Calculated properties

| compound | symmetry | system | experimental value | functional | result |
|---|---|---|---|---|---|
| Bi₂SnRh₃ | Cmcm, orthorhombic | (010) facet | - | r2SCAN meta-GGA | work function 4.40 eV |
| Ru₃La₂Ge₅ | Ibam, orthorhombic | - | - | r2SCAN meta-GGA | net moment 0.00 μB/atom |
| Mo₈Sc₇NiBa₁₆O₄₈ | Fmmm, orthorhombic | - | - | r2SCAN+U | net moment 0.00 μB/atom |
| Sr2Rh2Si | C2/c | (11-1) surface | - | r2SCAN meta-GGA | surface energy 0.75 J/m2 |
| AlCuGeTe₄ | I4̄, tetragonal | - | - | HSE06+D3 | energy of formation -0.25 eV/atom |
| NiFeV4O12 | P2/m | - | - | r2SCAN meta-GGA | bulk modulus 61 GPa |
| powellite (calcium molybdenum oxide) | - | - | band gap 3.87 eV (powder, optical band gap) | HSE06 hybrid DFT | calculated least direct gap 4.85 eV |
| Al₄Ca | I4/mmm, tetragonal | - | - | DFT (PBEsol) | net moment 0.00 μB/atom |